First-principles data

- Ca₂Mg₂AsSe₂Cl (Imm2, no. 44): r2SCAN+D3(BJ) (remark: without LO-TO splitting) maximum zone-center phonon frequency (no LO-TO splitting) 289 cm-1
- Cs₂PbO₃ (Cmc2₁, no. 36): TPSSh computed smallest valence-to-conduction band gap at the same k-point 2.627 eV
- GeSi₈C (R3m, no. 160), on the lattice of SnSi8C: PET-OMat-S (machine-learned potential) (remark: without LO-TO splitting) maximum zone-center phonon frequency (no LO-TO splitting) 689 cm-1
- germanium ditelluride (Fdd2, no. 43), +3% biaxial strain in the (001) plane: HSE06 computed E_g 1.41 eV; vs measured: GeTe2 (phase not stated): optical gap = 0.7 eV (film, crystallised by annealing at 200 C, 100 nm thick, Tauc plot)
- In₃PAsN (Imm2, no. 44): r2SCAN E_f -0.13 eV atom⁻¹
- MgZrNi₂ (Fm3̄m, no. 225), +2.25% shear strain between [001] and [110]: PET-MAD-S 1.6 (machine-learned potential) energy relative to the unstrained structure 1.175 meV/atom, σ_shear 1.140 GPa
- MgLa₂TiO₆ (C2/m, no. 12), +1.2% uniaxial strain along [001]: PBEsol frequency of the lowest Γ-point optical mode (negative values denote imaginary frequencies) 86.23 cm-1, ⟨ε_∞⟩ 5.321, polarization-averaged long-wavelength refractive index 2.307
- Sc₂MoB₆ (P6/mmm, no. 191): r2SCAN volume 9.4 Å³/atom
- LaInS₂ (R3̄m, no. 166): MACE-MPA-0 (machine-learned potential) elastic stiffness constant C44 11.83 GPa, ν (Hill average) 0.286, longitudinal wave velocity of the polycrystalline aggregate 3.565 km/s, polycrystalline shear wave velocity 1.950 km/s, Debye temperature derived from elastic moduli 208.3 K
- strontium disulfide (I4/mcm, no. 140): PET-OMAD-S (machine-learned potential) (remark: without LO-TO splitting) maximum zone-center phonon frequency (no LO-TO splitting) 471 cm-1; vs measured: SrS2 (C2/c): highest zone-centre phonon = 474 cm⁻¹ (nanostructure, Raman)
- TiCo₂Al₃ (P4/mmm, no. 123): rSCAN E_f -0.52 eV atom⁻¹
- Tl2HSBr (P21/m), -2% uniaxial strain along [100]: r2SCAN maximum first-shell bond length around thallium 3.684 Å